Simulation summary

We ran HISS on the (001) surface of Ir2Ni (space group Pnma) (11.8 Å film) and found that its calculated band-gap energy is 0.00 eV.
When the (100) facet of GaB2As2Sb (space group Imm2) (t_film = 7.1 Å) is calculated with hybrid DFT (HSE06), the calculated band-gap energy is 0.77 eV.
When the (100) surface of BeCu2Br4 (space group I-42m) (14.0 Å film) is calculated with sX-LDA, the calculated band-gap energy is 4.23 eV.
When rhombohedral LaFeO3 is calculated with hybrid DFT (HSE06) (remark: doubtful), the calculated band-gap energy is 1.88 eV.
When an isolated sheet of WSnS2Te2 (space group Cm) (number of layers: 1) is calculated with HSE12s, the calculated band-gap energy is 0.00 eV.
When the (110) surface of Nb2MoZn (space group P4/mmm) (9.2 Å film) is calculated with optB86b-vdW, the calculated band-gap energy is 0.00 eV.
We ran HISS on the (11-20) facet of TlCrVI6 (space group P312) (t_film = 3.5 Å) (remark: doubtful: a label or description may not fit the structure that was computed) and found that its calculated band-gap energy is 3.04 eV.
When the (10-11) facet of LaAl2C2 (space group P-3m1) (t_film = 8.2 Å) is calculated with DFT (r2SCAN), the calculated band-gap energy is 0.00 eV.
When a sheet of AgP2BiSe6 (space group R-3) (2 layers) is calculated with HSE06@PBE, the calculated band-gap energy is 2.35 eV. Measurements on bulk AgP2BiSe6 (R-3) find a band gap of 1.4 eV (powder, 295 K, diffuse reflectance).
When Ti3Mo5 (space group C2/m) is calculated with hybrid DFT (HSE06), the calculated band-gap energy is 0.00 eV.
When the (110) facet of zircon-type HoPO4 (t_film = 4.9 Å) is calculated with hybrid DFT (HSE06), the calculated band-gap energy is 5.89 eV.
We ran DFT (LDA) on the (11-20) facet of LaScSe2 (space group R-3m) (t_film = 4.0 Å) and found that its calculated band-gap energy is 0.00 eV.